DFT results

Task: estimate the DFT (PBEsol) result for monoclinic Ag2CuS2 in #14.
Answer: E_form -0.1 eV per atom

Task: estimate the DFT (PBEsol) result for orthorhombic MnPt5 in #65.
Answer: E_form -0.2 eV per atom

Q: What does HSE06+D3(BJ) give for HfPtSe2Te2 in P3m1 (remark: doubtful: it includes the strain energy of another functional's geometry)?
A: The E_form is -0.8 eV per atom.

Q: What does DFT (PBEsol) give for tetragonal BaAuGe3 in #107?
A: The E_form is -0.5 eV per atom.

Q: What does DFT (r2SCAN) give for CaGdPTe in R3m?
A: The E_form is -1.8 eV per atom.

Q: What does DFT (r2SCAN) give for rhombohedral Cu3CdO4 in #166?
A: The E_form is -0.7 eV per atom.

Task: estimate the DFT (r2SCAN) result for rhombohedral Pb2Lu2ZnW2O12 in #148 (remark: doubtful: it includes the strain energy of another functional's geometry).
Answer: E_form -2.5 eV per atom

Q: What does r2SCAN+D3(BJ) give for monoclinic La2OIBr in #12?
A: The E_form is -2.5 eV per atom.

Task: estimate the vdW-DF2 result for monoclinic Ta2Re4Mo in #12.
Answer: E_form -0.1 eV per atom

Q: What does DFT (r2SCAN) give for rhombohedral MgMnSn2O6 in #146?
A: The E_form is -2.1 eV per atom.

Task: estimate the rVV10 result for orthorhombic HgSnS2 in #38.
Answer: E_form -0.3 eV per atom

Task: estimate the r2SCAN+SOC result for orthorhombic Li3AgI4 in #38 (remark: doubtful: it includes the strain energy of another functional's geometry).
Answer: E_form -1.2 eV per atom

Q: What does DFT (PBEsol) give for monoclinic Ni5Sn in #12?
A: The E_form is -0.1 eV per atom.

Task: estimate the hybrid DFT (HSE06) result for Mg2NF in I41/amd (remark: doubtful: it includes the strain energy of another functional's geometry).
Answer: E_form -1.9 eV per atom

Q: What does DFT (r2SCAN) give for trigonal NbW2Se2Te4 in #156 (remark: doubtful: it includes the strain energy of another functional's geometry)?
A: The E_form is -0.4 eV per atom.

Q: What does DFT (PBEsol) give for LiNbO3 in R3m?
A: The E_form is -2.6 eV per atom.
Experiment gives LiNbO3 (rhombohedral, R3c) a formation enthalpy of -2.782 eV/atom (powder, 298 K, oxide melt solution calorimetry with thermochemical cycle).

Q: What does DFT (PBEsol) give for trigonal SnCd2STe2 in #164?
A: The E_form is -0.3 eV per atom.

Task: estimate the PET-OMat-S (machine-learned potential) result for tetragonal Pd5Ag4 in #139.
Answer: E_form -0.1 eV per atom

Q: What does DFT (PBEsol) give for tetragonal Mn5Ga2Ge in #119 (remark: not the ground state)?
A: The E_form is 0.0 eV per atom.

Q: What does PBEsol+D3 give for tetragonal Ca6SnSiO2 in #123?
A: The E_form is -1.8 eV per atom.

Task: estimate the DFT (r2SCAN) result for orthorhombic CoSbTe in #31.
Answer: E_form -0.2 eV per atom

Task: estimate the r2SCAN+SOC result for rhombohedral La4Sn3 in #148.
Answer: E_form -0.9 eV per atom

Task: estimate the MACE-MPA-0 (machine-learned potential) result for cubic CsNa2P in #225.
Answer: E_form -0.2 eV per atom

Task: estimate the MS1 result for monoclinic Pb3Cd2Sn3S8 in #8 (remark: doubtful: it includes the strain energy of another functional's geometry).
Answer: E_form -0.4 eV per atom